{"formula": "Ni₂GaS₃", "sg": "Cm", "case": "Cm ordering", "xc": "r²SCAN-L", "remark": "doubtful: it includes the strain energy of another functional's geometry", "energy relative to the Cc ordering [meV per atom]": -33.59}
{"formula": "CsHgNO₃Cl₂", "sg": "P6₃/mmc", "xc": "GGA-PBEsol", "average volume per atom [Å³/atom]": 21.7}
{"formula": "AlB2-type niobium diboride", "sg": "P6/mmm", "case": "+4.5% [11̄00]/[112̄0] shear strain", "xc": "r²SCAN", "density of states within about 0.2 eV of the Fermi energy [states/eV per atom]": 0.333, "average v_F [10⁵ m/s]": 8.370, "elastic strain energy [meV per atom]": 14.52, "τ [GPa]": 11.12}
{"formula": "TiWMo₂Si₂Ge₆", "sg": "Imm2", "xc": "v2-sregTM", "density of states within about 0.4 eV of the Fermi energy [states/eV per atom]": 0.323}
{"formula": "NaMg₂AlSeS₃", "sg": "Cm", "case": "(010) in-plane biaxial strain of +2%", "xc": "GLLB-SC", "effective mass of electrons [m₀]": 0.31}
{"formula": "Co₃Fe₂RuO₈", "sg": "Cm", "xc": "PBE+U", "E_form [eV per atom]": -1.44}
{"formula": "HgGaSe₂", "sg": "I4/mcm", "case": "pressurized to 6 GPa", "xc": "GAM", "density of states within about 0.2 eV of the Fermi energy [states/eV per atom]": 0.441}
{"formula": "Sr₂HfRuO₆", "sg": "C2/m", "case": "pressurized to 10 GPa", "xc": "vdW-DF2", "magnetic moment per atom [μ_B/atom]": 0.20}
{"formula": "Sc₂AlBN₄", "sg": "P6̄m2", "xc": "GGA-PBEsol", "average volume per atom [Å³/atom]": 11.0}
{"formula": "Ga₃BAs₄", "sg": "Cm", "xc": "r²SCAN", "S-wave velocity of the polycrystalline material [km/s]": 3.279, "elastic Debye temperature θ_D [K]": 395.9}
{"formula": "anhydrous phase B (Mg₁₄Si₅O₂₄)", "case": "(001) in-plane biaxial strain of +2%", "xc": "AM05", "average volume per atom [Å³/atom]": 10.3, "measured": "unstrained Mg14Si5O24 (Pbam): volume 9.72 Å³/atom (diffraction)"}
{"formula": "CdZn₆Te₇", "sg": "R3m", "xc": "r²SCAN", "calculated direct band gap [eV]": 1.453}